Simulation summary

According to PBEsol, MnNaCl4 in Cmmm, no. 65 has a net magnetization of 0.67 Bohr magnetons per atom.
At the PBE level, Fe2CoCu in P2/m (+3.6% biaxial strain in the (001) plane, other dimensions held) shows a net magnetization of 1.75 Bohr magnetons per atom.
At the optB88-vdW level, NiBaSe2 in R-3m, no. 166 shows a net magnetization of 0.00 Bohr magnetons per atom.
According to PBE, AlCrCSi in R3m (at 6 GPa) has a net magnetization of 0.13 Bohr magnetons per atom.
According to r2SCAN, TaCrSr3O7 in I4mm, no. 107 has a net magnetization of 0.00 Bohr magnetons per atom.
At the r2SCAN level, SnRuBa2O6 in P4/mmm, no. 123 (+1% equibiaxial strain in (001)) (remark: doubtful) shows a net magnetization of 0.21 Bohr magnetons per atom.
At the PBEsol level, stannite-type SnMnCu2S4 shows a net magnetization of 0.61 Bohr magnetons per atom. As measured, it has a saturation moment per atom of 0.5875 μB (in a saturating field, 1.4 K, vibrating-sample magnetometry).
At the PBEsol level, CoFeTe2 in Imm2, no. 44 (+1.2% equibiaxial strain in (001)) shows a net magnetization of 0.38 Bohr magnetons per atom.
According to PBE, TiOHCl in Pmm2, no. 25 (-0.8% equibiaxial strain in (001)) has a net magnetization of 0.25 Bohr magnetons per atom.
At the PBE level, PtNi in P2, no. 3 (-1.6% uniaxial deformation along [001]) shows a net magnetization of 0.49 Bohr magnetons per atom. Experimentally, unstrained Ni0.5Pt0.5 (alloy, Fm-3m) has a saturation moment per atom of 0.22 μB (average moment per atom).
According to PBEsol, Bi2PrO4I in P4/mmm, no. 123 (-1% uniaxial deformation along [100]) has a net magnetization of 0.23 Bohr magnetons per atom.
At the PBEsol level, MnSTe in P-6m2, no. 187 shows a net magnetization of 0.40 Bohr magnetons per atom.
At the PBE+U level, NbCoCuO4 in P4_122, no. 91 shows a net magnetization of 0.21 Bohr magnetons per atom.
According to PBEsol, Fe3Se4 in C2/m (spins ferromagnetic) (remark: doubtful) has a net magnetization of 0.42 Bohr magnetons per atom. In the lab, Fe3Se4 (ordered NiAs type, C2/m) shows a saturation moment per atom of 0.0986 μB.
According to AM05, FeCo in R-3m, no. 166 has a net magnetization of 2.04 Bohr magnetons per atom. Experiment gives FeCo (CuZn type, Pm-3m) a saturation moment per atom of 2.35 μB (0 K, ordered state).
According to r2SCAN, RuNbO4 in Cmmm (+0.75% shear strain between [001] and [010]) has a net magnetization of 0.21 Bohr magnetons per atom.
According to r2SCAN, PdCo4Fe5 in P4/mmm, no. 123 has a net magnetization of 2.29 Bohr magnetons per atom.
At the PBE+D3(BJ) level, NiBr2 in R-3m, no. 166 (+2.4% equibiaxial strain in (0001)) shows a net magnetization of 0.67 Bohr magnetons per atom.
According to PBE, K6Na3MnBi4 in P63/mmc has a net magnetization of 0.00 Bohr magnetons per atom.
At the PBE+U level, Gd2NCl2I in Pbcn, no. 60 shows a net magnetization of 0.00 Bohr magnetons per atom.
At the PBE level, CrTa2N3 in P-62m, no. 189 shows a net magnetization of 0.25 Bohr magnetons per atom.
At the RPBE level, VNiSbO6 in Cc, no. 9 (remark: not the ground state) shows a net magnetization of 0.22 Bohr magnetons per atom.
At the PW91 level, rutile NiF2 in P42/mnm shows a net magnetization of 0.00 Bohr magnetons per atom.
At the PBE level, AgCo3Nb2 in R-3m, no. 166 (-1.5% uniaxial deformation along [1-100]) (remark: doubtful) shows a net magnetization of 0.79 Bohr magnetons per atom.
According to r2SCAN, Fe in Fm-3m (+4.5% biaxial strain in the (110) plane) has a net magnetization of 2.62 Bohr magnetons per atom. When unstrained Fe (Im-3m) is measured, the saturation moment per atom is 2.22 μB (ground state).
According to r2SCAN, PtV2Nb2O9 in Cmc21 has a net magnetization of 0.00 Bohr magnetons per atom.
At the PBE level, Y11Co4Bi9 in Cmmm shows a net magnetization of 0.00 Bohr magnetons per atom.
According to r2SCAN, Ce2CuS4 in I4/mmm has a net magnetization of 0.24 Bohr magnetons per atom.
According to PBE, Rh2Mn4C in Fd-3m, no. 227 has a net magnetization of 1.66 Bohr magnetons per atom.
According to PBEsol, BaEuHf2O6 in P4/mmm has a net magnetization of 0.70 Bohr magnetons per atom.
According to LAK, TiFeLaSrO6 in F-43m, no. 216 (under uniaxial strain of +1.5% in the [111] direction, other dimensions fixed) has a net magnetization of 0.25 Bohr magnetons per atom.
At the PBEsol level, Heusler AlNi2Mn (-1.5% uniaxial deformation along [001]) shows a net magnetization of 1.02 Bohr magnetons per atom.